DFT results

DFT-PBEsol predicts that silica (C222<sub>1</sub>, orthorhombic) (biaxial ε<sub>∥</sub> = -1.5%, (100) plane) has a volume of 15 Å³ per atom. When unstrained SiO2 (C2221) is measured, the volume is 15.08 Å³/atom (diffraction).